Calculated properties

Crystal; Space group; System; Functional; Remark; Result; observed
KCuH₃; I4/mcm, tetragonal; rubidium-for-potassium substitution, 1/8 substitution; r2SCAN; -; "a-axis length 5.851 Å; unit cell dimension c 6.936 Å; avg. dopant–NN distance (12 neighbors) 2.897 Å; relative change in volume per atom 1.723 %"; -
Au5Sb; R32; -; PBEsol; doubtful; density of states within about 0.4 eV of the Fermi energy 0.298 states/eV per atom; -
TiMoSi4; F222; (110) surface, 4.0 Å film; LDA; -; density of states within about 0.2 eV of the Fermi energy 0.613 states/eV per atom; -
BiInSe₂Te; R3m, rhombohedral; -; HSE06; -; calculated minimum direct band gap 0.868 eV; -
TaAl; -; thin film exposing the (110) face, around 12 Å thick, {100} surface in the parent cubic setting, substitutional Si on the outermost Al sites; PBEsol; -; "mean nearest-neighbour distance 2.752 Å; geometric thickness (center to center of the outermost atoms) 9.768 Å; distance from a substituted site to the nearest host atom in the film 2.726 Å"; -
(1 0 0)-oriented LaScAl₂O₆ surface; Imm2, orthorhombic; 5.3-Å-thick slab; r2SCAN; doubtful: the cells may differ in a second way, such as a distortion that only some of them made, so their differences needn't come from the stated change; IP 5.1 eV; -
Cr3Si; Pm-3n; -; r2SCAN; -; density of states within about 0.4 eV of the Fermi energy 0.647 states/eV per atom; -
C; R3̄m, rhombohedral; free-standing 2D crystal, 1-layer; rev-vdW-DF2; -; cleaving energy 0.4 J/m2; -
Hf₂SnSiO₈; Pmm2, orthorhombic; -; RPBE; doubtful: it includes the strain energy of another functional's geometry; formation energy referenced to the Pmma phases of HfSiO₄ and HfSnO₄ 0.929 meV atom⁻¹; -
Ge₅Sn; I4̄m2, tetragonal; antimony-for-tin substitution, 1/5 substitution; PBE; doubtful; density of states within about 0.4 eV of the Fermi energy 0.126 states/eV per atom; -
(1 0 1)-oriented Ir₂Cu surface; I4/mcm, tetragonal; 7.1-Å-thick slab; PBEsol; -; "mean nearest-neighbour distance 2.487 Å; vertical distance between the film's topmost and bottommost nuclei 6.375 Å; minimum distance between any two atoms 2.432 Å"; -
(0 0 1)-oriented CrB-type CaSi surface; Cmcm, orthorhombic; 9.7-Å-thick slab; PBE+D3(BJ); -; calculated band gap 0.0 eV; -
HfSSe; P3m1, trigonal; bromine-for-selenium substitution, 1/9 substitution; r2SCAN+D3(BJ); -; "a-axis length 3.669 Å; unit cell dimension c 6.065 Å; avg. dopant–NN distance (3 neighbors) 2.797 Å; relative change in volume per atom -0.161 %"; -
Sc2SeTe2; R-3m; sheet, 1 layer; optB88-vdW; -; IP 5.3 eV; -
Ge-IV; -; -; BLYP; -; density of states within about 0.2 eV of the Fermi energy 0.189 states/eV per atom; -
Sn₃Se₄S₂; P1̄, triclinic; free-standing 2D crystal, 1-layer; r2SCAN+D3(BJ); -; "mean nearest-neighbour distance 2.634 Å; geometric thickness (center to center of the outermost atoms) 3.187 Å; a-axis length 6.520 Å; b lattice parameter 11.29 Å"; -
sulvanite Cu3NbS4; P-43m; neutral Nb vacancy, 32-atom cell; vdW-DF2; -; "net spin magnetization integrated over the cell 1 μ_B; largest local magnetic moment (spin contribution) 0.186 μ_B"; -
(1 1 0)-oriented Mn₂ZnAl surface; P4/mmm, tetragonal; 5.7-Å-thick slab; PBEsol; -; "mean nearest-neighbour distance 2.559 Å; vertical distance between the film's topmost and bottommost nuclei 4.052 Å; minimum distance between any two atoms 2.535 Å"; -
TaNb₃O₈; Cmmm, orthorhombic; neutral missing oxygen atom (site 2 of 3), 24-atom supercell; PBE; -; density of states within about 0.4 eV of the Fermi energy 0.278 states/eV per atom; -
Ge4TeS3; R3m; -; MACE-MPA-0 (machine-learned potential); -; E_form -0.2 eV atom⁻¹; -
WMo₃Pt₂Ag₂; Pm, monoclinic; magnesium-for-silver substitution (next to 2 Ag, 6 Mo and 4 Pt), Mg doping level: 12.5%; PBEsol; -; "a-axis length 5.564 Å; b lattice parameter 4.500 Å; unit cell dimension c 5.591 Å; avg. dopant–NN distance (12 neighbors) 2.793 Å; relative change in volume per atom 0.077 %"; -
Ta₇TiC₈; Pmmm, orthorhombic; -; PBE; -; density of states within about 0.4 eV of the Fermi energy 0.311 states/eV per atom; -
Sc₂Ge₂S₅; P3̄m1, trigonal; free-standing 2D crystal, 2-layer stack; PBE; -; calculated band gap 1.0 eV; -
Bi₄S₃Te₃; C2/m, monoclinic; free-standing 2D crystal, 1-layer; PET-MAD-S 1.6+D3(BJ) (machine-learned potential); -; cleaving energy 0.3 J/m2; -
SnGeO₄; Pc, monoclinic; aluminum-for-germanium substitution, 1/4 substitution; PBEsol; -; substitution energy -0.6 eV; -
WSSe; P3̄m1, trigonal; free-standing 2D crystal, 3-layer stack; vdW-DF-cx; -; calculated band gap 0.8 eV; WSSe (P3m1): optical gap 1.84 eV (film, 1 layer, photoluminescence band centre)
ZrSi2; Cmcm; neutral Zr interstitial, 30-atom cell, Si-rich; r2SCAN+D3(BJ)-ATM; doubtful: it includes the strain energy of another functional's geometry; energy of formation 6.1 eV; -
TaSi₂; P3₁12, trigonal; hafnium-for-tantalum substitution, 1/9 substitution; PBE; -; density of states within about 0.4 eV of the Fermi energy 0.279 states/eV per atom; -
Ti2HfCN2; P3m1; -; PET-MAD-S 1.6 (machine-learned potential); -; "elastic constant C44 190.7 GPa; Poisson's ratio (Voigt–Reuss–Hill average) 0.221"; -
W₂MoS₅Se; Cm, monoclinic; free-standing 2D crystal, 1-layer; r2SCAN+D3(BJ); -; E_form -0.9 eV atom⁻¹; -
Ca3BN3; P4/mmm; (110) surface, 5.1 Å film; PBE; -; electron affinity (EA) 2.0 eV; -
TaNbTiVSe8; P-1; -; vdW-DF-C09; -; total magnetic moment per atom 0.2 Bohr magnetons per atom; -